DFT results

HSE gives CuGaC₄N₄ in P4̄3m, #215 a calculated E_g^dir of 4.733 eV.

HSE gives Cu₃NS₄ in I4̄2m, #121 (in the Cu₃BS₄ lattice) (remark: doubtful) a calculated E_g^dir of 0.919 eV.

LC-ωPBE predicts that NaInHfF6 in P312 (remark: doubtful: the run may have ended in a false, metastable or unconverged electronic or spin state) has a calculated E_g^dir of 11.23 eV.

B1WC gives Rb3PoF in Pm-3m a calculated E_g^dir of 2.566 eV.

MS2 predicts that CSe₂ in Pa3̄, #205 has a calculated E_g^dir of 2.659 eV.

HSE06+D3 predicts that GeH₃Cl in Cmc2₁, #36 (at a pressure of 4 GPa) has a calculated E_g^dir of 6.045 eV.

HSE06+D3 predicts that beta-InSe (sheared by +3.38% between the [112̄0] and [11̄00] axes) has a calculated E_g^dir of 1.260 eV, a ΔE vs. the undeformed cell of 2.533 meV per atom and a σ_shear of 0.794 GPa. Experiment gives unstrained InSe (P63/mmc) a band gap of 1.34 eV (single crystal, 17 K, optical absorption edge).

GGA-PBEsol gives Cd₄Zn₂S₃Te₃ in Cm, #8 ((001) in-plane biaxial strain of +1%, no out-of-plane cell relaxation) (remark: doubtful: the gap is so narrow that the bands may be crossed or inverted) a calculated E_g^dir of 0.093 eV.

MS2 predicts that CdZrN₂ in I4₁/amd, #141 (+1.5% [001] uniaxial strain) has a calculated E_g^dir of 1.623 eV.

PBEsol+D3 gives C₁₆H₁₁ClO in P1, #1 (biaxially strained by +0.5% in the (001) plane) a calculated E_g^dir of 2.170 eV.

SCAN0 gives BaS in P6₃/mmc, #194 (sheared by +2.25% between the [0001] and [112̄0] axes) a calculated E_g^dir of 4.024 eV. Experiment gives unstrained BaS (NaCl type, Fm-3m) a smallest direct gap of 3.94 eV (single crystal, 2 K, direct gap at X point).

Hartree-Fock predicts that C₂H₆Hg in P2₁/c, #14 (at a pressure of 0.5 GPa) has a calculated E_g^dir of 11.46 eV.